DFT results

We ran DFT-PBE on A15 Cr₃Ir (remark: doubtful) and found that its calculated electronic band gap is 0.00 eV. As measured, it has a band gap of 0 eV (a metal, no gap).
When GaBP₂ (No. 160) (uniaxial strain ε = -0.5% along [0001]) is calculated with rSCAN, the calculated electronic band gap is 0.72 eV.
When Sn₃Ge₃N₈ (No. 146) is calculated with DFT-PBEsol, the calculated electronic band gap is 0.64 eV.
When sphalerite (zinc sulfide) (+1.5% (110) biaxial strain) is calculated with HSE06@PBE, the calculated electronic band gap is 3.19 eV. In experiments on unstrained ZnS (zinc-blende, F-43m), the band gap is 3.67 eV (298 K, direct, optical absorption).
When rock-salt barium selenide (No. 225) is calculated with PBE+D3(BJ), the calculated electronic band gap is 2.08 eV. Experiment gives it a band gap of 3.7 eV.
We ran BLYP on LaSbRu₂O₆ (No. 146) and found that its calculated electronic band gap is 0.00 eV.
We ran vdW-DF-cx on GeSi₆C (No. 8) and found that its calculated electronic band gap is 0.00 eV.
We ran DFT-PBE on GeSiO4 (C2) (-1.5% uniaxial strain along [001]) and found that its calculated electronic band gap is 4.30 eV.
When GaB₅N₅P (No. 156) (-2.4% (0001) biaxial strain) is calculated with DFT-PBE, the calculated electronic band gap is 0.00 eV.
When alpha-sodium disulfide is calculated with HSE06@PBE, the calculated electronic band gap is 1.86 eV.
We ran HSE06@PBE on Ga₂AlN₃ (No. 156) (+1.5% equibiaxial strain in (0001), other strain components zero) and found that its calculated electronic band gap is 3.26 eV. As measured, Ga2AlN3 (alloy, P63mc) has a band gap of 4.09 eV (film, photoluminescence peak).
When Hf2Ti2AlN3 (P63/mmc) is calculated with DFT-PBE, the calculated electronic band gap is 0.00 eV.
When Bi₂Te₃ (bismuth telluride) (No. 166) is calculated with DFT (LDA), the calculated electronic band gap is 0.18 eV. Experiment gives it a band gap of 0.13 eV (298 K).
We ran DFT-HSE06 on Ge4S2TeSe (Pm) and found that its calculated electronic band gap is 1.24 eV.
We ran DFT-PBE on MgNiFe₄O₈ (No. 160) (+1.12% shear, axes [112̄0] and [0001]) and found that its calculated electronic band gap is 0.00 eV. In experiments on MgNiFe4O8 (alloy, Fd-3m), the band gap is 1.92 eV (nanostructure, UV-visible spectroscopy).
We ran DFT-PBEsol on an isolated sheet of SnGeBi₄Te₈ (ε_biax = +2.4% in plane) and found that its calculated electronic band gap is 0.42 eV.